BaSc31S32 (P4/mmm) by r²SCAN → mean atomic volume 18 Å³/atom
ThPo₂ (Pnma, orthorhombic) by r²SCAN → mean atomic volume 39 Å³/atom
Ca₄MgTe₃Se₂ (C2/m, monoclinic) by r²SCAN → mean atomic volume 29 Å³/atom
calcium actinium zirconium telluride CaAc₂ZrTe₆ (P2₁/c, monoclinic) by r2SCAN+rVV10 → mean atomic volume 35 Å³/atom
gadolinium yttrium oxide Gd₃YO₆ (R3̄, rhombohedral) by r²SCAN → mean atomic volume 16 Å³/atom
gold germanide AuGe₂ (Cmcm, orthorhombic) by r²SCAN → mean atomic volume 22 Å³/atom
zinc cobalt sulfide ZnCoS₂ (I4̄2d, tetragonal) by r²SCAN → mean atomic volume 19 Å³/atom
cesium lead oxide Cs₂Pb₂O₃ (I4₁/a, tetragonal) by HSE06 → mean atomic volume 37 Å³/atom
Nb₃Cd intermetallic (P4/nmm, tetragonal) by r²SCAN → mean atomic volume 19 Å³/atom
KGd₂H₂Se₂ (P6₃/mmc, hexagonal) by r²SCAN → mean atomic volume 22 Å³/atom
tantalum selenide Ta₃₇Se₃₀ (Pm, monoclinic), spin-unpolarized by r2SCAN+rVV10 → mean atomic volume 20 Å³/atom
yttrium iridium tantalum oxide Y₄Ir₃TaO₁₄ (R3̄m, rhombohedral) by r²SCAN → mean atomic volume 12 Å³/atom
ordered Cs₀.₅Rb₀.₅MgP (P4/nmm, tetragonal) by r²SCAN → mean atomic volume 28 Å³/atom
silver lead mercury telluride Ag₂PbHgTe₄ (R3̄m, rhombohedral) by r2SCAN+rVV10 → mean atomic volume 27 Å³/atom
Li2ZnSiTe4 (I-4) by r2SCAN+rVV10 → mean atomic volume 29 Å³/atom
Zn₂InPN₄ (Pmn2₁, orthorhombic) by HSE06 → mean atomic volume 12 Å³/atom
samarium aluminum oxide Sm₃AlO₆ (P2₁/c, monoclinic) by r2SCAN+rVV10 → mean atomic volume 13 Å³/atom
cinnabar-type mercury(II) selenide by r2SCAN+rVV10 → mean atomic volume 26 Å³/atom; vs measured: HgSe (F-43m): volume = 28.07 Å³/atom (diffraction)
VMn intermetallic (Pm3̄m, cubic) by r²SCAN → mean atomic volume 13 Å³/atom; vs measured: volume = 12.19 Å³/atom (diffraction)
strontium zincate (Pnma, orthorhombic) by r2SCAN+rVV10 → mean atomic volume 14 Å³/atom; vs measured: volume = 13.90 Å³/atom (diffraction)
copper nickel oxide Cu₁₃NiO₈ (Cm, monoclinic) by r²SCAN → mean atomic volume 13 Å³/atom
gold scandium gallium oxide AuSc₂GaO₅ (P6̄m2, hexagonal) by r²SCAN → mean atomic volume 12 Å³/atom
praseodymium nickel antimonide Pr₃Ni₃Sb₄ (I4̄3d, cubic) by r²SCAN → mean atomic volume 23 Å³/atom
YCdAsSe (C2/m, monoclinic) by r2SCAN+rVV10 → mean atomic volume 26 Å³/atom